{"formula": "monoclinic titanium trisulphide", "sg": "P21/m, no. 11", "xc": "r2SCAN+rVV10", "remark": "the highest of several in any direction", "wavenumber of the LO mode at the zone centre [cm⁻¹]": 569}
{"formula": "orthorhombic zirconium disilicide", "sg": "Cmcm, no. 63", "xc": "OFR2", "mean atomic volume [Å³/atom]": 16.6, "observed": "volume 16.71 Å³/atom (diffraction)"}
{"formula": "scheelite-type calcium molybdenum oxide", "sg": "I41/a, no. 88", "xc": "r2SCANh", "mean atomic volume [Å³/atom]": 12.9, "observed": "volume 12.99 Å³/atom (298 K, diffraction)"}
{"formula": "zinc-blende beryllium telluride", "xc": "r2SCAN0", "remark": "of the electrons alone, at long wavelengths", "RI": 2.55, "double refraction": 0.000, "observed": "refractive index 2.65 (at 589 nm)"}
{"formula": "cubic iron monoxide", "sg": "Fm-3m, no. 225", "case": "structure from r2SCAN with a Hubbard U correction", "xc": "LC-ωPBE", "computed bandgap energy [eV]": 8.13}
{"formula": "cadmium silicon diphosphide chalcopyrite", "case": "at the r²SCAN equilibrium geometry", "xc": "G₀W₀@r2SCAN", "computed bandgap energy [eV]": 2.12, "observed": "band gap 2.3 eV (chalcopyrite)"}
{"formula": "GdVO4", "sg": "I41/amd", "xc": "AM05", "unit-cell edge length a [Å]": 7.208, "c-axis lattice parameter [Å]": 6.297, "observed": "a = 7.211, c = 6.35 Å (zircon type, X-ray diffraction)"}
{"formula": "orthorhombic lithium selenogallate", "xc": "LAK", "unit-cell edge length a [Å]": 6.960, "cell parameter along the b axis [Å]": 8.348, "c-axis lattice parameter [Å]": 6.681, "observed": "a = 6.832, b = 8.237, c = 6.535 Å (diffraction, on the paper's own axes)"}
{"formula": "orthorhombic CsCeCdSe3", "sg": "Cmcm, no. 63", "xc": "SCAN", "spin magnetic moment of Ce [μ_B]": 0.99}
{"formula": "rutile manganous fluoride", "case": "structure from r2SCAN with a Hubbard U correction", "xc": "G₀W₀@r2SCAN", "computed bandgap energy [eV]": 6.07, "observed": "band gap 9.0 eV (rutile)"}
{"formula": "pyrite-type nickel disulphide", "xc": "PBE", "spin magnetic moment of Ni [μ_B]": 0.66, "observed": "ordered moment 1.17 μB (for Ni, 4.2 K, neutron powder diffraction)"}
{"formula": "cubic HoIr", "sg": "Pm-3m, no. 221", "case": "at the r²SCAN equilibrium geometry", "xc": "RPA", "formation energy from the elements [eV per atom]": -0.89, "observed": "formation enthalpy -161 kJ/mol, or -0.836 eV/atom (298 K, high temperature calorimetry)"}
{"formula": "alpha-BiB3O6", "sg": "C2", "xc": "r2SCANh", "unit-cell edge length a [Å]": 7.065, "cell parameter along the b axis [Å]": 5.084, "c-axis lattice parameter [Å]": 6.531, "β angle [degrees]": 105.33, "observed": "a = 7.116, b = 4.993, c = 6.508 Å (monoclinic, crystal structure from earlier work, on the paper's own axes)"}
{"formula": "sphalerite-type cadmium(II) telluride", "xc": "r2SCANh", "formation energy from the elements [eV per atom]": -0.62, "observed": "formation enthalpy -100 kJ/mol (β)"}
{"formula": "delafossite copper(I) gallium oxide", "sg": "R-3m, no. 166", "xc": "r2SCAN+D4", "mean atomic volume [Å³/atom]": 10.8, "observed": "volume 11.32 Å³/atom (diffraction)"}
{"formula": "SrIn2O4", "sg": "Pnma", "xc": "MS2", "unit-cell edge length a [Å]": 9.833, "cell parameter along the b axis [Å]": 3.279, "c-axis lattice parameter [Å]": 11.527, "observed": "a = 9.809, b = 3.265, c = 11.449 Å (diffraction, on the paper's own axes)"}
{"formula": "orthorhombic antimony sulfide bromide", "sg": "Pnma, no. 62", "case": "cell and ions relaxed in r2SCAN+rVV10", "xc": "G₀W₀@r2SCAN", "computed smallest direct gap [eV]": 2.85, "observed": "band gap 2.2 eV"}
{"formula": "orthorhombic Cd4P2I3", "sg": "Pbca, no. 61", "xc": "AM05", "mean atomic volume [Å³/atom]": 28.8, "observed": "volume 28.83 Å³/atom (diffraction)"}
{"formula": "alpha-MnMoO4", "sg": "C2/m", "xc": "r2SCAN", "formation energy from the elements [eV per atom]": -2.13, "observed": "formation enthalpy -284.8 kcal/mol (298 K, solution calorimetry)"}
{"formula": "tetragonal pentavanadium trisilicide", "xc": "BEEF-vdW", "mean atomic volume [Å³/atom]": 13.0, "observed": "volume 13.21 Å³/atom (diffraction)"}
{"formula": "otavite (cadmium(II) carbonate)", "xc": "HSE06+D3", "computed bandgap energy [eV]": 4.79}
{"formula": "rhombohedral trirhenium nonachloride", "sg": "R-3m, no. 166", "xc": "MS2", "remark": "it relaxed far from the starting structure", "formation energy from the elements [eV per atom]": -0.69, "observed": "formation enthalpy -264 kJ/mol (298 K)"}
{"formula": "orthorhombic BaY2ZnO5", "sg": "Pnma, no. 62", "xc": "r2SCAN+D4", "mean atomic volume [Å³/atom]": 13.7, "observed": "volume 13.81 Å³/atom (diffraction)"}
{"formula": "antifluorite dimagnesium stannide", "xc": "AM05", "incompressibility [GPa]": 43, "observed": "bulk modulus 41.3 GPa (Voigt average from measured stiffnesses)"}